Computed values

| crystal | space group | system | method | remark | result | measured |
|---|---|---|---|---|---|---|
| BeZn4Se5 | I-4m2, No. 119 | - | GGA-PBEsol | - | mean electron effective mass 0.12 m_e | - |
| L12 TiIr3 | Pm-3m | - | SCAN+rVV10 | - | volume 13.7 Å³/atom | volume = 14.21 Å³/atom (diffraction) |
| KTaO3 | Pm-3m | +1% uniaxial strain along [111] | HSE | - | computed band gap 3.48 eV | KTaO3 (Pm-3m): band gap = 3.5 eV (n-type) |
| HfPtCuIn | F-43m | - | GGA-PBEsol | - | lowest optical phonon at the zone centre (negative if imaginary) 96.46 cm⁻¹; electron-phonon coupling constant λ 0.547; electrons' mean free path at 300 K 3.911 nm | - |
| Ba2In3Ge | R-3m, No. 166 | - | DFT-LDA | - | volume 27.3 Å³/atom | - |
| InB3Sb4 | R3m | at 10 GPa | PET-OMAD-S (machine-learned potential) | - | volume 18.9 Å³/atom | - |
| Ca5VO6 | C2/m, No. 12 | -2% uniaxial strain along [010] | GGA-PBEsol | not the ground state; without LO-TO splitting | highest zone-center phonon frequency 484 cm-1 | - |
| VNiC | P-62m, No. 189 | on the lattice of TiNiC | r²SCAN | - | mean distance to the nearest neighbour 2.169 Å; mean distance from the V site to its 11 nearest neighbours 2.426 Å | - |
| NiB4 | R-3m, No. 166 | +2% biaxial strain in the (0001) plane | r²SCAN | - | computed band gap 0.00 eV | - |
| Zn2Si | Fm-3m, No. 225 | +2% biaxial strain in the (001) plane | HSE12s | - | volume 17.7 Å³/atom | - |
| MgZn3Se2Te2 | P3m1, No. 156 | at 4 GPa | GGA-PBEsol | without LO-TO splitting | highest zone-center phonon frequency 337 cm-1 | - |
| HfMoZrCN2 | Cmcm | - | PET-OMat-S (machine-learned potential) | - | bulk modulus 254 GPa | - |
| CuNCO | Cmcm, No. 63 | - | rVV10 | - | formation energy 0.25 eV/atom | - |
| Lu2Sc3In2N7 | R3m, No. 160 | - | MACE-MPA-0 (machine-learned potential) | - | bulk modulus 182 GPa | - |
| Zn4As2IBr | I-4 | -0.8% biaxial strain in the (100) plane | GGA-PBEsol | doubtful | static dielectric constant 14.0 | - |
| CsRb2MgBr5 | Immm, No. 71 | +1.5% biaxial strain in the (100) plane, other dimensions held | r²SCAN+D3(BJ) | without LO-TO splitting | highest zone-center phonon frequency 245 cm-1 | - |
| MgYAlSn2 | P3m1 | - | r²SCAN | - | lowest optical phonon at the zone centre (negative if imaginary) 79.29 cm⁻¹ | - |
| Ca3CdF8 | Pm-3m, No. 221 | - | DFT-LDA | - | volume 12.5 Å³/atom | - |
| Au2ZnSnS3Te | Cm, No. 8 | on the lattice of Au2CdSnS3Te | GGA-PBEsol | without LO-TO splitting | highest zone-center phonon frequency 314 cm-1 | - |
| CsGaSe2 | C2/c, No. 15 | - | GGA-PBEsol | without LO-TO splitting | highest zone-center phonon frequency 283 cm-1 | - |
| LaPdGe | P63/mmc, No. 194 | - | HSE | - | computed band gap 0.00 eV | - |
| Ru2PtNi | Cmmm | +0.8% biaxial strain in the (100) plane | GGA-PBEsol | - | phonon-limited resistivity at 300 K 14.1 μΩ cm | - |
| Nb2WZn | P4/mmm, No. 123 | - | optB88-vdW | - | density of states within about 0.4 eV of the Fermi level 0.572 states/eV per atom | - |
| TiTaGaAl | Pmmm, No. 47 | - | GGA-PBEsol | - | bulk modulus 149 GPa | - |
| SrTe | P63/mmc, No. 194 | at 6 GPa | GGA-PBEsol | - | volume 32.2 Å³/atom | - |
| Co2AlGe2 | P-3m1 | - | HSE | - | bulk modulus 156 GPa | - |
| HgZn3Se2Te2 | P3m1, No. 156 | -1.5% uniaxial strain along [11-20] | r²SCAN | - | energy relative to the unstrained cell 1.169 meV/atom; uniaxial stress, positive in tension -0.900 GPa | - |
| W5MoN6 | P-62m | - | SCAN | - | density of states within about 0.4 eV of the Fermi level 0.516 states/eV per atom | - |
| SrHOI | P63mc, No. 186 | -3% biaxial strain in the (0001) plane, other dimensions held | GGA-PBEsol | - | lowest optical phonon at the zone centre (negative if imaginary) 30.74 cm⁻¹; mean electronic relative permittivity 3.777; long-wavelength refractive index (mean over directions) 1.943; birefringence (extraordinary less ordinary index) -0.028 | - |
| TiAu4 | I4/m, No. 87 | +2.4% biaxial strain in the (110) plane, other dimensions held | r²SCAN | - | lowest optical phonon at the zone centre (negative if imaginary) 54.40 cm⁻¹ | - |
| Pb5SnS2Te4 | Pm, No. 6 | -3.6% biaxial strain in the (100) plane, other dimensions held | PET-OMAD-S (machine-learned potential) | without LO-TO splitting | highest zone-center phonon frequency 199 cm-1 | - |
| CuSe2 | Pnnm | - | r²SCAN | - | volume 19.6 Å³/atom | volume = 20.40 Å³/atom (diffraction) |